Simulation summary

According to MACE-MPA-0+D3(BJ) (machine-learned potential), 2-MnP4 (P-1) (+2% biaxial strain in the (010) plane) has an atomic volume of 14.2 Å3/atom. Experimentally, unstrained MnP4 (P-1) has a volume of 14.61 Å³/atom (diffraction).